Calculated properties

Crystal & Space group & System & Functional & Remark & Result & lab value \\
\hline
MgZnGeS4 & I-4 & - & HSE06 & - & theoretical E_gap 3.55 eV & - \\
RhCo2Sn & P4/mmm & - & WC & - & density of states N(E) averaged over approximately E_F ± 0.2 eV 1.672 states/eV per atom; average electron speed at the Fermi level 1.450 10⁵ m/s; electron spin polarization in an energy window around E_F -77.82 %; largest local magnetic moment (spin contribution) 1.459 μ_B & - \\
WCu5 & R32 & - & PBEsol & - & density of states N(E) averaged over approximately E_F ± 0.2 eV 0.834 states/eV per atom; electron spin polarization in an energy window around E_F 5.77 %; Hill shear modulus 45.55 GPa; Hill Young's modulus E_H 126.7 GPa; elastic stiffness coefficient c11 282.2 GPa; elastic stiffness coefficient c12 173.7 GPa & - \\
Ta2PtPd & Cmmm & - & HSE06 & - & density of states N(E) averaged over approximately E_F ± 0.2 eV 0.491 states/eV per atom; average electron speed at the Fermi level 6.614 10⁵ m/s & - \\
Hf2ZrS3Te3 & P3m1 & - & rVV10 & - & softest optical mode frequency at q = 0 (negative if unstable) 17.51 1/cm & - \\
Ge3O4 & P21/c & - & r²SCAN+rVV10 & without LO-TO splitting & maximum zone-center phonon frequency (no LO-TO splitting) 797 1/cm & - \\
RbMgBi & P4/nmm & - & HSE06 & - & m_e* 0.09 m_0 & - \\
ScIrGa2 & Cmcm & at 4.5 GPa & HSE06 & - & theoretical E_gap 0.00 eV & - \\
wurtzite gallium monophosphide & P6_3mc & -0.75% biaxial strain parallel to (10-10) & PBEsol & - & energy difference ΔE with respect to the unstrained lattice 1.329 meV atom⁻¹; half-trace of the in-plane stress tensor (compression negative) -1.426 GPa & - \\
Cs2Li3At5 & C2/m & under biaxial strain of +3.6% in the (100) plane, other dimensions fixed & r2SCAN & without LO-TO splitting & maximum zone-center phonon frequency (no LO-TO splitting) 270 1/cm & - \\
Ca5NbO6 & C2/m & - & PBEsol & - & d_min(Ca–first shell) 2.325 Å; longest Ca–neighbour distance in the first coordination sphere 2.441 Å & - \\
LaCuIn2Si & Imm2 & - & HSE06 & - & cell volume per atom 22.1 Å³ per atom & - \\
TaNbVN3 & Amm2 & - & PET-OMAD-S (machine-learned potential) & - & formation energy from the elements -1.33 eV/atom & - \\
AgCu2SbTe4 & I-42m & - & r2SCAN & - & theoretical E_gap 0.00 eV & - \\
Li2NaInCl6 & R3 & - & r2SCAN & - & cell volume per atom 22.1 Å³ per atom & - \\
MgY2HfO6 & R-3 & - & LDA & without LO-TO splitting & maximum zone-center phonon frequency (no LO-TO splitting) 711 1/cm & - \\
Ti2InC & R3m & - & HSE12s & - & cell volume per atom 14.8 Å³ per atom & - \\
WCu & P63/mmc & - & HISS & - & cell volume per atom 14.8 Å³ per atom & - \\
HfSc3Ta4Ga4 & I4mm & -1.5% axial strain in the [100] direction & LDA & - & density of states N(E) averaged over approximately E_F ± 0.4 eV 0.779 states/eV per atom & - \\
GaAl2N3 & Cmc2_1 & constrained to the InAl2N3 lattice & G0W0+BSE & - & BSE refractive index at 589 nm 2.270 & GaAl2N3 (alloy, P63mc): refractive index = 2.176 (film, in the basal plane, prism coupling at 632.8 nm) \\
CSi3 & P3m1 & - & PBEsol & - & formation energy from the elements 0.28 eV/atom & - \\
D03 Fe3Ge & - & -1.2% axial strain in the [111] direction & r2SCAN & - & cell volume per atom 11.8 Å³ per atom & unstrained Fe3Ge (P63/mmc): volume = 12.21 Å³/atom (diffraction) \\
Sc2TiZnN & P4/mmm & - & TM & - & cell volume per atom 15.7 Å³ per atom & - \\
Ru3ZrSi2 & P-3m1 & - & r2SCAN & - & cell volume per atom 14.0 Å³ per atom & - \\